First-principles data

We ran MACE-MPA-0 (machine-learned potential) on BaTi2AlO6 [Cm] (-1% uniaxial strain along [001]) and found that its total energy per atom referenced to zero strain is 0.960 meV/atom and its longitudinal stress in uniaxial tension (+) or compression (−) is -2.716 GPa.
When Tm2PdPtBi2 [P-4m2] is calculated with HSE06, the calculated bandgap energy is 0.0 eV.
We ran B3LYP on C6H8O2 [C2/c] (at 2 GPa) and found that its calculated minimum direct energy gap is 3.888 eV.
When C6H6INO [P21] is calculated with r2SCAN+rVV10+SOC, the calculated bandgap energy is 3.5 eV.
We ran PBEsol on V9Nb2 [C2/m] (at 6 GPa) and found that its average DOS within approximately ±0.4 eV of the Fermi level is 1.515 states/eV per atom.
When TaNb2Mo8 [C2/m] (+2% biaxial strain in the (001) plane) is calculated with r2SCAN, the a-axis length is 13.42 Å, the unit cell dimension b is 4.591 Å, the length of lattice vector c is 6.888 Å, the mass density is 10.36 g/cc, the avg. NN distance rNN is 2.690 Å and the minimum distance from Nb to its nearest neighbors is 2.724 Å.
When Pb4CdS5 [I4] is calculated with r2SCAN, the harmonic mean of the directional hole effective masses is 0.362 m_0.
We ran PBEsol on Cs2NaMnH6 [P-3m1] (biaxially strained by +3% in the (0001) plane, cell otherwise fixed) and found that its avg. NN distance rNN is 2.009 Å, its minimum distance from Cs to its nearest neighbors is 3.046 Å and its maximum distance from Cs to its first-shell neighbors is 3.215 Å.
We ran CAM-B3LYP on Cu4ZnCdGe2S2Se6 [Cm] (at 3 GPa) and found that its calculated minimum direct energy gap is 3.849 eV.
We ran HSE06 on InScSe2 [C2/m] and found that its average DOS within approximately ±0.4 eV of the Fermi level is 0.045 states/eV per atom.
We ran r2SCAN on Ti2Ir2Co2CdGa [P-4m2] (at the lattice parameters of Ti2Ir2Co2ZnGa) and found that its magnetic moment is 0.2 μB/atom.
We ran PBEsol on MnSn6 [Cmcm] (under 4 GPa pressure) and found that its magnetic moment is 0.4 μB/atom.
We ran PBEsol on Hf2MnNi3 [R-3m] (spins tetrahedral) and found that its magnetic moment is 0.0 μB/atom.
We ran r2SCAN-L on Sc2TaCo [Imm2] (biaxially strained by +2% in the (010) plane, cell otherwise fixed) and found that its average DOS within approximately ±0.2 eV of the Fermi level is 0.844 states/eV per atom and its avg. Fermi velocity vF is 2.659 10⁵ m/s.
When PtS [P42/m] (-1% (100) biaxial strain) is calculated with CAM-B3LYP, the calculated bandgap energy is 4.1 eV. Measurements on unstrained PtS (P42/mmc) find an optical gap of 1.4 eV (at an unstated temperature, by diffuse reflectance).
When wurtzite ZnSe [P63mc] is calculated with r2SCANh, the calculated minimum direct energy gap is 2.448 eV. Measurements on it find a band gap of 2.8 eV (wurtzite, 300 K, direct).